Simulation summary

Crystal & Symmetry & Case & Theory & Remark & Result & measured \\
\hline
CdSnTe2 & P4/mmm & - & PBEsol & - & mean density of states in a window of roughly ±0.2 eV centred on EF 0.225 states/eV per atom; mean magnitude of the group velocity on the Fermi surface 6.814 10⁵ m/s & - \\
tetragonal Fe₃Au₂ & P4/mmm, tetragonal & using the Fe₃Ni₂ cell parameters & HSE06 & doubtful: it relaxed to a cell whose proportions differ from the given one's by over 8% & mean density of states in a window of roughly ±0.2 eV centred on EF 0.364 states/eV per atom; spin polarization around the Fermi energy -54.09 %; largest single-site spin moment (m_max) 3.183 μ_B & - \\
rhombohedral Ti₃MoN₄ & R3̄m, rhombohedral & +3% equibiaxial strain in (0001), other strain components zero & r2SCAN-L & - & mean density of states in a window of roughly ±0.2 eV centred on EF 0.539 states/eV per atom & - \\
CoPt & P4/mmm & on the lattice of RuPt & LDA & - & mean density of states in a window of roughly ±0.2 eV centred on EF 1.194 states/eV per atom; mean magnitude of the group velocity on the Fermi surface 3.702 10⁵ m/s; spin polarization around the Fermi energy -65.21 %; largest single-site spin moment (m_max) 1.864 μ_B & CoPt (P4/mmm): ordered moment = 1.7 μB (for Co, on a powder) \\
SrCuZnGe2 & I-4m2 & - & HSE06 & - & mean density of states in a window of roughly ±0.2 eV centred on EF 0.179 states/eV per atom; shear modulus (VRH average) 49.71 GPa; polycrystalline Young's modulus (Hill) 119.9 GPa; C11 136.7 GPa; C12 24.67 GPa; C13 39.62 GPa & - \\
orthorhombic PdSn₄ & Ccce, orthorhombic & (001)-plane biaxial strain: +1% & LDA & doubtful & mean density of states in a window of roughly ±0.2 eV centred on EF 0.411 states/eV per atom & - \\
CaIr2Pb7 & I4/mmm & on the lattice of CaIr2In7 & rev-vdW-DF2 & - & mean density of states in a window of roughly ±0.2 eV centred on EF 0.437 states/eV per atom & - \\
orthorhombic Pt₂Ni & Cmcm, orthorhombic & using the Ir₂Ni cell parameters & PBEsol & - & mean density of states in a window of roughly ±0.2 eV centred on EF 1.429 states/eV per atom; spin polarization around the Fermi energy -38.89 %; shear modulus (VRH average) 115.1 GPa; polycrystalline Young's modulus (Hill) 310.4 GPa; largest single-site spin moment (m_max) 0.692 μ_B; Voigt-Reuss-Hill Poisson ratio ν_VRH 0.349 & - \\
orthorhombic SrAuSi₂ & Cmcm, orthorhombic & - & r2SCAN & - & mean density of states in a window of roughly ±0.2 eV centred on EF 0.339 states/eV per atom & - \\
A15 vanadium-gallium & Pm3̄n, cubic & alternating spin-up and spin-down (111) planes & LDA & - & mean density of states in a window of roughly ±0.2 eV centred on EF 1.850 states/eV per atom & - \\
D022 VAl3 & I4/mmm & - & PBEsol & - & mean density of states in a window of roughly ±0.2 eV centred on EF 0.248 states/eV per atom; mean magnitude of the group velocity on the Fermi surface 2.043 10⁵ m/s; shear modulus (VRH average) 104.8 GPa; polycrystalline Young's modulus (Hill) 246.7 GPa; C11 236.1 GPa; C12 100.8 GPa & - \\
tetragonal YAu₂SnAl & P4/nmm, tetragonal & - & r2SCAN & doubtful & mean density of states in a window of roughly ±0.2 eV centred on EF 0.267 states/eV per atom & - \\